Crystal & Space group & Theory & Electronic permittivity by r2SCAN & measured \\
\hline
ThHgSbP & P3m1 & r²SCAN & 16.85 & - \\
CaBeSiO₄ & I4̄ & r²SCAN & 2.77 & - \\
Zr₃TiO₈ & Fmm2 & r²SCAN & 5.26 & - \\
TeO₂ (tellurium dioxide) & P2₁2₁2₁ & r²SCAN & 4.79 & TeO2 (alpha, tetragonal paratellurite, P41212): electronic permittivity 5.38 (single crystal, along c, 300 K, FT-IR reflectance) \\
CsAsO2 & Cc & r²SCAN & 3.19 & - \\
Li₃H₂F & P3̄m1 & r²SCAN & 2.97 & - \\
Na5TaO5 & C2/c & r²SCAN & 2.76 & - \\
AuSiP & R3m & r²SCAN & 12.51 & - \\
KCuS & Pnma & r²SCAN & 3.86 & - \\
InGaO3 & R3m & r²SCAN & 4.13 & - \\
KCl₃ (potassium trichloride) & C2/m & r²SCAN & 3.49 & - \\
Hg₂P₃Cl & C2/c & r²SCAN & 10.00 & - \\